Computed values

tetragonal GaAlP₂ (P4̄m2), at 4.5 GPa; r2SCAN; change in cell volume: -4.477 %
BaSn₃O₄, freestanding sheet, on the lattice of PbSn3O4; PBEsol (remark: doubtful); IP: 5.50 eV
monoclinic Ga₈P₇Sb (Cm); GFN1-xTB (tight binding); mean atomic volume: 23.2 Å3/atom
tetragonal IrRh₄Al₅ (P4/m); PW91; computed electronic band gap: 0.00 eV
Pd2Si (P63/mmc), at 20 GPa; PBEsol; mean atomic volume: 12.8 Å3/atom; vs measured: Pd2Si (P-62m) at ambient pressure: volume 13.94 Å³/atom (diffraction)
trigonal AuCu₂ (P3̄m1); LDA; wavenumber of the lowest-lying optical phonon at the Brillouin zone centre (negative if imaginary): 76.82 1/cm
B1 MgO, +0.8% biaxial strain in the (001) plane; PBEsol; wavenumber of the lowest-lying optical phonon at the Brillouin zone centre (negative if imaginary): 367.8 1/cm; orientationally averaged electronic relative permittivity ε_r,∞: 3.179; n_∞ (orientational average): 1.783; optical birefringence (extraordinary minus ordinary): -0.008; vs measured: unstrained MgO (Fm-3m): electronic permittivity 3 (from n squared); unstrained MgO (fcc, Fm-3m): refractive index 1.736 (at 589 nm)
tetragonal CdMnSeTe (I4̄m2); MACE-MPA-0 (machine-learned potential) (remark: not the ground state; without LO-TO splitting); highest-frequency Γ mode without LO–TO splitting: 190 1/cm